HISS predicts that Si2H2Cl4 (P21/c) (at 2 GPa) has a theoretical Eg of 6.35 eV.

DFT-PBEsol gives B19 TiPd (Pmma) (uniaxially strained by +1% along [001]) a theoretical Eg of 0.00 eV.

hybrid DFT (HSE06) predicts that Cd3MgS2Se2 (Cmmm) (uniaxially strained by -0.5% along [010]) has a theoretical Eg of 0.61 eV.

hybrid DFT (HSE06) predicts that Ag2Ir5 (I4/mmm) has a theoretical Eg of 0.00 eV.

DFT (r2SCAN) gives monteponite (CdO) ((001)-plane biaxial strain: +2%) a theoretical Eg of 0.00 eV. In experiments on unstrained CdO (Fm-3m), the optical gap is 2.5 eV (direct).

hybrid DFT (HSE06) predicts that PdAu4Ag (F-43m) has a theoretical Eg of 0.00 eV.

r2SCAN+D3(BJ) predicts that C4H6I2N2Zn (Cmcm) (0.5 GPa) has a theoretical Eg of 4.16 eV.

DFT (LDA) gives ZrHf2GeO8 (Cm) a theoretical Eg of 3.56 eV.

N12-SX predicts that Bi2Al3P3S3 (Pmm2) has a theoretical Eg of 0.45 eV.

HSEsol gives LuVPO (Pmma) a theoretical Eg of 1.02 eV.

hybrid DFT (HSE06) predicts that Nb2Re2Se5Te3 (P3m1) (on the lattice of Pt2Re2Se5Te3) has a theoretical Eg of 0.00 eV.

optB88-vdW predicts that La4SbP2Te (P2/m) has a theoretical Eg of 0.00 eV.

GW (G₀W₀@r2SCAN) predicts that Li7TaO6 (R3) (+0.5% biaxial strain in the (10-10) plane) has a theoretical Eg of 6.99 eV.

DD-RSH-CAM gives BaSr2CaHf2Ti2O12 (R3m) a theoretical Eg of 5.20 eV.

hybrid DFT (HSE06) predicts that Y2PdZnO6 (R-3) has a theoretical Eg of 3.37 eV.

hybrid DFT (HSE06) gives RhPt5Al4 (P4/mmm) a theoretical Eg of 0.00 eV.

hybrid DFT (HSE06) predicts that PdPtSi2 (P4mm) (uniaxially strained by +0.5% along [100]) has a theoretical Eg of 0.00 eV.

evGW0@r2SCAN gives InGa3BP5 (R3m) ((11-20)-plane biaxial strain: -1.5%) a theoretical Eg of 0.92 eV.

r2SCAN-L predicts that AlB2N2P (P3m1) has a theoretical Eg of 1.14 eV.

DFT (r2SCAN) predicts that Cu4AlInS6 (Cm) (+2% strain along [001], no Poisson relaxation) has a theoretical Eg of 0.00 eV.

N12-SX predicts that kesterite CdCu2GeSe4 (I-4) has a theoretical Eg of 0.99 eV. In the lab, CdCu2GeSe4 (tetragonal stannite, I-42m) shows a band gap of 1.2 eV (single crystal, 300 K, optical absorption).

hybrid DFT (HSE06) predicts that PdTiNi2Ge2 (P-6m2) has a theoretical Eg of 0.00 eV.

hybrid DFT (HSE06) gives MgZnGa2Al2O8 (Imm2) a theoretical Eg of 5.44 eV.

PBEsol+DMFT gives Rh5Co (P-3m1) a theoretical Eg of 0.00 eV.